We ran revTPSS on 21R-SiC (at 8 GPa) and found that its orientationally averaged effective hole mass (harmonic average) is 0.638 m₀. Experimentally, SiC (4H, P63mc) at ambient pressure has a hole mass of 1 m_e (300 K).
We ran DFT (PBEsol) on CrMn2Co (space group Fm-3m) (+2.4% biaxial strain in the (110) plane) (remark: doubtful) and found that its net magnetic moment μ is 1.21 Bohr magnetons per atom.
When SrCaPd2Al4Si2 (space group C2) (+1.2% biaxial strain in the (100) plane) is calculated with DFT (PBEsol), the theoretical band-gap energy is 0.00 eV.
When Mn2Fe3Co2Pt (space group #12) (+2.4% uniaxial strain along [001]) is calculated with DFT (PBEsol), the atomic volume is 12.0 Å³/atom.
When Ba2Mn3Sb2O2 (space group #139) is calculated with WC, the density of states within about 0.2 eV of the Fermi energy is 0.542 states/eV per atom, the spin polarization near the Fermi level is 5.03 % and the largest local spin magnetic moment μ_spin is 3.805 μ_B. Measurements on Ba2Mn3Sb2O2 (I4/mmm) find an ordered moment of 3.617 μB (tetragonal layered 2322-type, single crystal, for Mn, 6 K, single-crystal neutron diffraction).
When FeNiSb (space group #189) is calculated with DFT (PBEsol) (remark: not the ground state), the atomic volume is 14.5 Å³/atom.
We ran r2SCAN meta-GGA on Y2Ni6AlTl3 (space group #12) (+2% biaxial strain in the (100) plane) and found that its atomic volume is 17.3 Å³/atom.
We ran rev-vdW-DF2 on CaAg6Ge2 (space group P4/mmm) (+2% biaxial strain in the (001) plane, other dimensions held) and found that its density of states within about 0.2 eV of the Fermi energy is 0.291 states/eV per atom.
When NiAg6 (space group #139) is calculated with DFT (PBEsol), the Debye temperature (elastic) is 256.7 K.
When TaMnNi5Rh (space group #47) (+0.8% uniaxial strain along [010]) is calculated with PBEsol+DMFT, the largest paramagnetic-state d-shell local moment at long times is 3.669 μ_B and the max. d-shell μ_inst is 3.807 μ_B.
We ran DFT (PBEsol) on MgPtNiIn (space group #216) (at 4 GPa) and found that its atomic volume is 15.0 Å³/atom.
When C4H8N10S8 (space group #2) is calculated with r2SCAN+D4 (remark: without LO-TO splitting), the highest phonon wavenumber at q = 0 (without LO–TO splitting) is 3380 cm-1.
We ran OFR2 on C14H14NiO16 (space group #2) and found that its effective mass of electrons is 2.60 m₀.
We ran r2SCAN meta-GGA on TiBi (space group #198) and found that its theoretical band-gap energy is 0.00 eV.
We ran DFT (PBEsol) on Li2HgSiSe4 (space group #40) and found that its ΔHf is -0.71 eV per atom.
We ran HSE06 hybrid DFT on Cu2ZnO4 (space group I41/a) (+2.4% biaxial strain in the (001) plane) and found that its theoretical minimum vertical band gap is 1.766 eV.
When Be4CdSe2Te3 (space group R3m) is calculated with SG4, the theoretical band-gap energy is 1.80 eV.
We ran PET-MAD-S 1.6+D3(BJ) (machine-learned potential) on ZnN6 (space group #5) (-3% biaxial strain in the (001) plane) and found that its atomic volume is 13.3 Å³/atom.
When CoAu4Cu5 (space group #156) is calculated with EAM (force field), the G_VRH is 29.35 GPa, the E_Hill is 82.46 GPa, the C11 is 184.6 GPa, the C12 is 137.6 GPa, the C13 is 109.5 GPa and the C33 is 215.3 GPa.
We ran DFT (PBEsol) on GdY3Ga4O12 (space group #6) and found that its net magnetic moment μ is 0.35 Bohr magnetons per atom.
When IrAgCu2Al4 (space group #156) (+0.8% uniaxial strain along [0001]) is calculated with DFT (PBEsol), the atomic volume is 15.0 Å³/atom.
We ran TM on SrMg5Ga2 (space group #71) and found that its density of states within about 0.2 eV of the Fermi energy is 0.390 states/eV per atom.
We ran rev-vdW-DF2 on CaPbTl2Se2Cl2 (space group R3m) and found that its ΔHf is -1.20 eV per atom.
We ran DFT (PBEsol) on Al6N3As2Sb (space group #8) (on the lattice of Ga6N3As2Sb) and found that its density of states within about 0.4 eV of the Fermi energy is 0.124 states/eV per atom.
When BiSb5Te9 (space group #156) (on the lattice of InSb5Te9) is calculated with r2SCAN+D3(BJ), the C33 is 41.26 GPa, the C44 is 26.18 GPa and the ν_VRH is 0.239.
When In2Ga2PSb3 (space group #156) (at 6 GPa) is calculated with r2SCAN meta-GGA, the atomic volume is 27.0 Å³/atom.
When Si2C3 (space group #74) is calculated with rVV10, the atomic volume is 11.5 Å³/atom.
We ran BEEF-vdW on LuV2O6 (space group C2/m) (remark: doubtful: it includes the strain energy of another functional's geometry) and found that its ΔHf is -2.77 eV per atom.
We ran DFT (PBEsol) on Sr5Ba (space group #123) and found that its density of states within about 0.2 eV of the Fermi energy is 1.169 states/eV per atom, its G_VRH is 6.81 GPa, its E_Hill is 17.19 GPa, its C11 is 14.80 GPa, its C12 is 10.54 GPa and its C13 is 10.79 GPa.
When C26H12Se8 (space group #2) (on the lattice of C26H12S8) is calculated with optB88-vdW, the effective mass of electrons is 3.04 m₀.
We ran HSE06 hybrid DFT on CuMn2InS4 (space group I-42m) (on the lattice of CuMn2InSe4) and found that its effective mass of electrons is 0.25 m₀.
We ran SCAN0 on MgMnMo2O8 (space group P2) (+1% biaxial strain in the (010) plane) and found that its net magnetic moment μ is 0.42 Bohr magnetons per atom.